DFT results

Within DFT-PBEsol, HfTa3C4 in Pm-3m (on the lattice of Ta3NbC4) is found to have a D(E) averaged from about 0.2 eV below to about 0.2 eV above EF of 0.272 states/eV per atom.
Within DFT-PBE, PdP₂ (palladium diphosphide) in C2/c, monoclinic (+1.5% biaxial strain in the (001) plane, other dimensions held) is found to have an electron band mass of 0.20 m0.
Within DFT-PBEsol, Ge₄SeTe₃ in C2/m, monoclinic (at 2 GPa) (remark: doubtful: the gap is so narrow that the bands may be crossed or inverted) is found to have a calculated direct gap Eg,dir of 0.102 eV.
molybdenum iron germanide (MoFeGe) in P-62m, hexagonal was studied in DFT-r2SCAN (remark: not the ground state), where its net spin moment equals 0.91 μ_B/atom.
cobalt platinum germanide (CoPt₃Ge₄) in Pm, monoclinic (+2.25% biaxial strain in the (001) plane) was studied in DFT-PBEsol (remark: doubtful: the average over energy may be far from the value at the Fermi level itself, and can even change the other way), where its D(E) averaged from about 0.2 eV below to about 0.2 eV above EF equals 0.367 states/eV per atom.
Within DFT-PBE, IrPtGeSi in Pmn2₁, orthorhombic is found to have an atomic volume of 15.6 A^3/atom.
Pb₂SSe in C2/c, monoclinic was studied in DFT (LDA), where its E_f equals -0.57 eV atom⁻¹.
Within SCAN, As in Pm-3m (remark: doubtful) is found to have a D(E) averaged from about 0.2 eV below to about 0.2 eV above EF of 0.410 states/eV per atom.
CsCl-type cobalt aluminide (at 2.5 GPa) was studied in DFT-PBEsol, where its atomic volume equals 11.2 A^3/atom.
Within DFT-PBEsol, Mo3CrN4 in P-6m2 (-1.6% biaxial strain in the (0001) plane) is found to have a calculated VBM–CBM gap of 0.00 eV.
rutile titanium dioxide was studied in B3LYP, where its calculated VBM–CBM gap equals 3.65 eV. As measured, TiO2 (P42/mnm) has a band gap of 3.0 eV (rutile, bulk).
VWMo2S8 in P3m1 was studied in PBE+D3(BJ), where its atomic volume equals 17.1 A^3/atom.
MoSeTe in R3m, rhombohedral was studied in r²SCAN+D3(BJ)-ATM, where its elastic modulus C13 equals 13.07 GPa, its elastic modulus C33 equals 39.38 GPa, its elastic modulus C44 equals 14.87 GPa and its Voigt-Reuss-Hill Poisson ratio ν_VRH equals 0.218.
coesite (SiO2) in C2/c (+0.75% biaxial strain in the (001) plane) was studied in DFT-PBEsol, where its atomic volume equals 11.7 A^3/atom. Experimentally, unstrained SiO2 (C2/c) has a volume of 11.39 Å³/atom (diffraction).
dhcp aluminum (+2.25% shear strain between [1-100] and [11-20]) was studied in PET-MAD-S 1.6 (machine-learned potential), where its softest optical mode frequency at q = 0 (negative if unstable) equals 80.15 1/cm.
Within DFT-PBEsol, Ge₂HfTiO₈ in Immm, orthorhombic is found to have an E_f of -2.55 eV atom⁻¹.
Within LAK, Ti₂CN in P4/mmm, tetragonal is found to have an atomic volume of 10.1 A^3/atom.
titanium niobium aluminum carbide (Ti₂NbAlC₂) in P3m1, trigonal was studied in DFT-PBE, where its D(E) averaged from about 0.4 eV below to about 0.4 eV above EF equals 0.335 states/eV per atom.
lanthanum ruthenium aluminum oxide (La₂RuAlO₆) in R-3, rhombohedral was studied in DFT-PBEsol, where its atomic volume equals 11.5 A^3/atom.
Within WC, Sn2TaNb3Ge4Sb2 in I4mm is found to have an E_f of -0.28 eV atom⁻¹.
niobium molybdenum oxide (NbMoO₄) in Pmn2₁, orthorhombic was studied in DFT-r2SCAN, where its calculated VBM–CBM gap equals 0.00 eV.
Al₃PAsSb in P3m1, trigonal was studied in PET-MAD-S 1.6 (machine-learned potential), where its E_f equals -0.48 eV atom⁻¹.
lead hafnium titanium oxide (Pb₃Hf₂TiO₉) in P4/mmm, tetragonal (at 8 GPa) was studied in MS2, where its atomic volume equals 12.7 A^3/atom.
tin silicide (Sn₃Si₇) in I-4m2, tetragonal (-1.5% uniaxial strain along [001]) was studied in PET-OMAD-S (machine-learned potential), where its atomic volume equals 23.7 A^3/atom.
Ge₂SiN₄ in P2₁/m, monoclinic (+0.8% biaxial strain in the (001) plane) was studied in DFT (LDA), where its longest Ge bond length in the first coordination shell equals 1.850 Å and its ε⊥ (normal to the (001) plane) equals -0.630 %.
Within DFT-PBEsol, HfZrO4 in P-4m2 (+2.4% uniaxial strain along [001], other dimensions held) is found to have a calculated VBM–CBM gap of 4.28 eV.
Within DFT-r2SCAN, copper lead aluminum arsenide (CuPbAlAs₂) in Pmmm, orthorhombic (remark: without LO-TO splitting) is found to have a highest phonon wavenumber at q = 0 (without LO–TO splitting) of 259 1/cm.
Within DFT-PBEsol, Ca₂PbO₄ (calcium plumbate) in Pbam, orthorhombic is found to have an atomic volume of 13.7 A^3/atom. In the lab, it shows a volume of 13.73 Å³/atom (diffraction).
Within DFT-PBEsol, purple gold (AuAl₂) (-1.6% uniaxial strain along [001]) (remark: without LO-TO splitting) is found to have a highest phonon wavenumber at q = 0 (without LO–TO splitting) of 283 1/cm.
AgCuS in Cmcm (-1.5% biaxial strain in the (001) plane) was studied in DFT-PBE, where its longest Cu bond length in the first coordination shell equals 2.273 Å and its ε⊥ (normal to the (001) plane) equals 1.311 %.
cobalt nickel silicide (CoNiSi₂) in P2₁, monoclinic was studied in DFT-PBEsol, where its lattice parameter a equals 4.413 Å, its cell parameter along the b axis equals 4.421 Å, its lattice constant c equals 4.423 Å, its calculated density equals 6.689 g/cm^3, its mean distance to the closest neighbouring atom equals 2.318 Å and its cell angle beta (conventional cell) equals 90.24 deg.
tantalum niobium oxide (TaNbO₅) in Pm, monoclinic (+2.4% biaxial strain in the (001) plane) was studied in DFT-HSE06, where its calculated VBM–CBM gap equals 2.70 eV.